We ran r2SCAN on AgGeSe4Tl in I-4 (remark: doubtful) and found that its ⟨ε∞⟩ is 9.823, its orientation-averaged phonon thermal conductivity at 300 K is 1.964 W/m-K, its phonon thermal conductivity κph in the plane normal to c at 300 K is 1.958 W/m-K, its lattice thermal conductivity parallel to c (300 K) is 1.975 W/m-K, its direction-averaged lattice contribution to the thermal conductivity at 300 K with every element isotopically pure is 1.973 W/m-K and its zero-frequency electronic refractive index (directional average) is 3.134.
When Al4Ga2P3Sb3 in P3m1 is calculated with PBEsol (remark: without LO-TO splitting), the highest-frequency Γ mode without LO–TO splitting is 425 cm-1.
We ran HSE06 on ordered Mg0.4Cd0.2Zn0.4Se in R3m ((0001) in-plane biaxial strain of +0.5%) and found that its computed Eg^dir is 2.189 eV.
When Ag2BaS4Sn in I222 (uniaxially strained by -2.4% along [010]) is calculated with evGW@r²SCAN, the computed VBM–CBM gap is 1.7 eV. When unstrained Ag2BaS4Sn (I222) is measured, the band gap is 1.77 eV (powder, UV-Vis-NIR diffuse reflectance).
We ran WC on FeIr2Ta in I-4m2 (remark: not the ground state) and found that its magnetic moment per atom is 0.5 μB/atom.
When Br4Li2Mg in Cmmm (sheared by +2.25% between the [100] and [001] axes) is calculated with MACE-MPA-0 (machine-learned potential), the min. optical phonon freq. at Γ (imag. as negative) is 57.90 cm-1.
When ordered Mg0.25Zn0.75Te0.5S0.25Se0.25 in Amm2 is calculated with SevenNet-l3i5 (machine-learned potential), the bulk modulus B is 50 GPa.
When CoO4Rh in P2/m is calculated with r²SCAN+D3(BJ), the cell volume per atom is 11 Å³ per atom.
We ran r2SCAN on AsB2P in P3m1 (superlattice with 1/1 periodicity) and found that its maximum zone-centre vibrational frequency of the computational cell is 767.7 cm-1.
We ran PBEsol on sulfur(VI) oxide (SO3) in Pnna and found that its cell volume per atom is 8 Å³ per atom. In the lab, SO3 (Pna21) shows a volume of 14.34 Å³/atom (diffraction).
We ran PBEsol on Cu5Ge in Cmmm and found that its cell volume per atom is 12 Å³ per atom.
We ran LDA on Al5AsBi2Se3 in Pmm2 and found that its cell volume per atom is 27 Å³ per atom.